{"compound": "NbTiSi4", "space_group": "C2/m", "method": "r²SCAN", "length of lattice vector a [Å]": 13.82, "unit-cell edge length b [Å]": 3.529, "c-axis length [Å]": 7.172, "cell angle beta (conventional cell) [°]": 90.07}
{"compound": "rhombohedral KNbO3", "space_group": "R3m", "method": "HSE", "length of lattice vector a [Å]": 5.671, "c-axis length [Å]": 6.983, "density [g/cm^3]": 4.611, "average nearest-neighbor distance ⟨dNN⟩ [Å]": 2.049, "average distance from K to its 12 nearest neighbors [Å]": 2.843, "measured": "KNbO3 (distorted perovskite, Amm2): density = 4.62 g/cm³"}
{"compound": "RhMoZrHf", "space_group": "F-43m", "system": "Fe on the Rh site, 1 in 8", "method": "r²SCAN", "length of lattice vector a [Å]": 6.565, "avg. dopant–NN distance (8 neighbors) [Å]": 2.870, "relative variation of the volume per atom [%]": 0.325}
{"compound": "ordered ScCu2Ga1.5Al0.5", "space_group": "P-4m2", "method": "r²SCAN", "length of lattice vector a [Å]": 3.900, "c-axis length [Å]": 10.31}
{"compound": "Al8Cu2IrRu", "space_group": "C222", "system": "Pb on the Al site (next to 11 Al, 2 Cu, 1 Ir and 1 Ru), 1 in 24", "method": "r²SCAN", "length of lattice vector a [Å]": 5.032, "unit-cell edge length b [Å]": 8.427, "c-axis length [Å]": 8.723, "avg. dopant–NN distance (15 neighbors) [Å]": 3.080, "relative variation of the volume per atom [%]": 2.170}
{"compound": "rock salt yttrium phosphide", "method": "r²SCAN", "length of lattice vector a [Å]": 5.682, "measured": "a = 5.662 Å (diffraction)"}
{"compound": "Ni2Ge", "space_group": "P63/mmc", "system": "Mn substituting for Ge, 8.33% Mn", "method": "GGA-PBEsol", "length of lattice vector a [Å]": 3.977, "c-axis length [Å]": 4.998, "avg. dopant–NN distance (11 neighbors) [Å]": 2.521, "relative variation of the volume per atom [%]": -0.050}
{"compound": "CuCoRuTi3", "space_group": "P4mm", "method": "GGA-PBEsol", "length of lattice vector a [Å]": 3.005, "c-axis length [Å]": 9.027}
{"compound": "NiAl3", "space_group": "Pnma", "method": "r²SCAN", "length of lattice vector a [Å]": 6.610, "unit-cell edge length b [Å]": 7.279, "c-axis length [Å]": 4.761, "measured": "a = 6.61 Å (ε, oP16, on the paper's own axes)"}
{"compound": "Zn3Ga2Sn3N8", "space_group": "P-4", "system": "C substituting for N (next to 1 Ga, 2 Sn and 1 Zn), 6.25% C", "method": "r²SCAN", "length of lattice vector a [Å]": 4.692, "c-axis length [Å]": 9.448, "avg. dopant–NN distance (4 neighbors) [Å]": 2.059, "relative variation of the volume per atom [%]": 0.326}
{"compound": "Zn3PtSr2Ge4", "space_group": "P-4m2", "method": "r²SCAN", "length of lattice vector a [Å]": 4.392, "c-axis length [Å]": 10.41}
{"compound": "ZnPd5P", "space_group": "P4/mmm", "method": "r²SCAN", "length of lattice vector a [Å]": 3.890, "c-axis length [Å]": 6.809}
{"compound": "ordered CdS0.5Se0.25Te0.25", "space_group": "Amm2", "method": "r²SCAN", "length of lattice vector a [Å]": 4.332, "unit-cell edge length b [Å]": 8.660, "c-axis length [Å]": 12.19, "density [g/cm^3]": 5.230, "average nearest-neighbor distance ⟨dNN⟩ [Å]": 2.607, "average distance from Cd to its 4 nearest neighbors [Å]": 2.651}
{"compound": "CuHf4S8", "space_group": "I-4m2", "method": "r²SCAN", "length of lattice vector a [Å]": 7.288, "c-axis length [Å]": 10.31}
{"compound": "VFrN2", "space_group": "Fd-3m", "method": "HSE", "length of lattice vector a [Å]": 8.322}
{"compound": "ordered Sn0.25Si0.25Ge0.5", "space_group": "P-4m2", "system": "Sb on the Sn site (site 1 of 2), 25% Sb", "method": "r²SCAN", "length of lattice vector a [Å]": 4.146, "avg. dopant–NN distance (4 neighbors) [Å]": 2.660, "relative variation of the volume per atom [%]": 1.237}